Computed values

FeNiSe₂ (#58) by GGA-PBEsol -> computed electronic band gap 0.00 eV
LuMnOTe₂ (#12) by r²SCAN -> volume per atom 22.0 Å^3/atom
Cd₃O₈Pb₅ (#8), using the Sr₃Pb₅O₈ cell parameters by HSE -> computed minimum vertical band gap 2.448 eV
AgAu₂CoIn₂ (#156) by r²SCAN -> ΔH_f 0.11 eV atom⁻¹
BaO₂Zn (#129) by r²SCAN -> lowest photon energy hν with α ≥ 10 μm⁻¹ 4.034 eV, spectral reflectance at 589 nm 12.88 %, optical constant n at 589 nm 2.120, k at 589 nm 0.000, optical constant n at 193 nm 2.425, k at 193 nm 0.671
As₂O₉S₂ (#14) by MACE-MPA-0+D3(BJ) (machine-learned potential) -> volume per atom 14.6 Å^3/atom [experiment: volume = 14.13 Å³/atom (diffraction)]
Ba₂InLi₆ (#164), uniaxially strained by -3% along [0001] by GGA-PBEsol (remark: doubtful: the k-mesh, or the interpolation on it, may be too coarse) -> average DOS within approximately ±0.2 eV of the Fermi level 0.671 states/eV per atom, energy difference ΔE with respect to the unstrained lattice 0.761 meV per atom, uniaxial stress σ (positive in tension) -0.181 GPa
CdO₃Sn (#167) by SevenNet-0+D3(BJ) (machine-learned potential) -> volume per atom 12.6 Å^3/atom
Al₂BGa₂Sb₅ (#160) by HSE (remark: doubtful: it includes the strain energy of another functional's geometry) -> ΔH_f -0.03 eV atom⁻¹
HfPt₂S₆ (#12) by HSE06+D3(BJ) -> computed electronic band gap 1.64 eV
Ag₂GeS₂Se₂Sr (#1), P1 chemical order, 50% hetero-pairs by PET-OMAD-S (machine-learned potential) -> ΔH_f -0.71 eV atom⁻¹
Rb₂SnTe₄Zn (#121) by r²SCAN -> computed electronic band gap 1.07 eV
Li₅MnPt₆ (#71), alternating spin-up and spin-down (001) planes by GGA-PBEsol (remark: doubtful) -> energy referenced to the solution from a ferromagnetic initial guess 29.60 meV per Mn atom
Cd₂GeSe₄ (#42) by GGA-PBEsol (remark: doubtful: it relaxed to a cell whose proportions differ from the given one's by over 8%) -> computed electronic band gap 1.28 eV
Rb2LaInTe4 (P2/m) by vdW-DF-cx -> volume per atom 37.9 Å^3/atom
Li₂PdS₂ (#36) by vdW-DF-C09 -> volume per atom 15.9 Å^3/atom